DFT-PBEsol gives La2OSe2 (P21/c) (+1.6% biaxial strain in the (001) plane) an a-axis length of 9.023 angstrom, a b of 7.513 angstrom, a lattice parameter c of 7.270 angstrom, a density ρ of 6.176 g/cm³, an avg. NN distance rNN of 2.635 angstrom and a min. La–1NN distance of 2.393 angstrom.

DFT (r2SCAN) predicts that GeSi5 (Pmma) (-1.6% uniaxial strain along [010]) has a mh* (harmonic average over directions) of 0.204 m₀, an energy difference ΔE with respect to the unstrained lattice of 2.900 meV/atom and a uniaxial tensile stress (negative in compression) of -2.811 GPa.

PET-OMat-S (machine-learned potential) gives C5SiN8 (I-4) a C44 of 310.8 GPa, a VRH Poisson's ratio of 0.241, an estimated Vickers hardness (empirical correlation) of 32.59 GPa, an aggregate compressional wave velocity VP of 13.14 km s⁻¹, a vt (polycrystal) of 7.670 km s⁻¹ and a Debye temperature from elastic constants of 1359 K.

DFT-PBEsol gives rhombohedral CdMgS2 (R3m) (+1% biaxial strain in the (0001) plane) an a-axis length of 4.106 angstrom, a lattice parameter c of 19.65 angstrom, a density ρ of 3.488 g/cm³, an avg. NN distance rNN of 2.472 angstrom, a min. Mg–1NN distance of 2.445 angstrom and a maximum distance from Mg to its first-shell neighbors of 2.474 angstrom.

Experimentally, Fe (Im-3m) has a bulk modulus of 170 GPa (293 K). PET-OMat-S (machine-learned potential) gives Fe (Fm-3m) a B0 of 109 GPa.

HSE06@PBE gives BaPbHf2O6 (P4/mmm) (at 2.5 GPa) a theoretical direct gap Eg,dir of 5.027 eV.

DFT-PBE gives trigonal Al3CuNi (P3m1) a density of electronic states g(E) within roughly 0.2 eV on either side of the Fermi level of 0.199 states/eV per atom.

DFT (r2SCAN) gives trigonal O8Si3Ti (P3m1) an atomic volume of 18.6 Å³ per atom.

MACE-MPA-0+D3(BJ) (machine-learned potential) gives trigonal GaIn3Se4 (P3m1) (+2% biaxial strain in the (10-10) plane, other dimensions held) an energy difference ΔE with respect to the unstrained lattice of 4.215 meV/atom and a mean in-plane normal stress in the tension-positive convention of 1.097 GPa.

AM05 gives orthorhombic AlLuO5Zr (Amm2) (at 6 GPa) an atomic volume of 12.7 Å³ per atom.

mBJ predicts that rhombohedral AuCuLi4Sb2 (R3m) (+3% biaxial strain in the (0001) plane) has a theoretical direct gap Eg,dir of 0.159 eV.

In experiments on HfC (Fm-3m), the density is 12.67 g/cm³ (fcc) and a = 4.638 Å. DFT-PBE gives rock-salt HfC (Fm-3m) a density ρ of 12.51 g/cm³, an avg. NN distance rNN of 2.330 angstrom, an a-axis length of 4.659 angstrom and a ⟨d⟩ from the Hf site to its 6 NNs of 2.330 angstrom.

DFT (LDA) gives tetragonal aluminium (I4/mmm) a density of states at the Fermi level of 0.449 states/eV per atom, an average Fermi velocity of 14.97 10⁵ m/s and an energy relative to fcc of 74.78 meV/atom.

DFT-PBE gives Ag5AuSn2 (Pmm2) an atomic volume of 19.4 Å³ per atom.

DFT-PBE gives orthorhombic Si2TiZr (Pmmm) an a-axis length of 3.788 angstrom, a b of 3.873 angstrom, a lattice parameter c of 4.469 angstrom, a density ρ of 4.946 g/cm³, an avg. NN distance rNN of 2.709 angstrom and a min. Si–1NN distance of 2.709 angstrom.

r2SCAN+rVV10 gives rhombohedral rhenium(VI) chloride (R-3) (at 2 GPa) an a-axis length of 5.774 angstrom, a lattice parameter c of 15.85 angstrom, a density ρ of 4.342 g/cm³, an avg. NN distance rNN of 2.277 angstrom, a min. Re–1NN distance of 2.277 angstrom and a maximum distance from Re to its first-shell neighbors of 2.277 angstrom.